Compound, Space group, System, Functional, Result, experiment
lanthanum manganite, #62, "Ni incorporated on the Mn sublattice (NiMn), 1 in every 8 substituted", r2SCAN, unit-cell edge length a 5.519 Å; b 7.796 Å; length of lattice vector c 5.533 Å; average distance from the dopant site to its 6 nearest neighbors 2.039 Å; per-atom volume change ΔV/V0 -0.973 %, -
Pd₅Ni, #155, "Co incorporated on the Pd sublattice (CoPd) (next to 3 Ni and 9 Pd), 1 in every 20 substituted", r2SCAN, unit-cell edge length a 4.715 Å; length of lattice vector c 13.42 Å; average distance from the dopant site to its 12 nearest neighbors 2.678 Å; per-atom volume change ΔV/V0 -0.717 %, -
hP12-tungsten diboride, -, "Li incorporated on the W sublattice (LiW), 1 in every 16 substituted", r2SCAN, unit-cell edge length a 3.006 Å; length of lattice vector c 13.94 Å; average distance from the dopant site to its 10 nearest neighbors 2.322 Å; per-atom volume change ΔV/V0 -0.403 %, -
NbMo2ReTe8, Pmm2, "As substituting for Te (site 4 of 4), 1 in 32", r2SCAN+rVV10, unit-cell edge length a 3.564 Å; b 14.02 Å; length of lattice vector c 6.148 Å; average distance from the dopant site to its 3 nearest neighbors 2.531 Å; per-atom volume change ΔV/V0 -1.155 %, -
CaFe4Al8, I4/mmm, -, r2SCAN, unit-cell edge length a 8.757 Å; length of lattice vector c 5.028 Å, "a = 8.777, c = 5.077 Å (single crystal, 295 K, single-crystal XRD)"
Sc10Ga3Bi3, P-62m, -, r2SCAN, unit-cell edge length a 8.286 Å; length of lattice vector c 6.087 Å, -
K₂Li₂SSe, #99, -, HSE06, unit-cell edge length a 4.401 Å; length of lattice vector c 7.115 Å, -
Zn6SeTe5, Pm, -, r2SCAN, unit-cell edge length a 7.394 Å; b 4.277 Å; length of lattice vector c 10.45 Å, -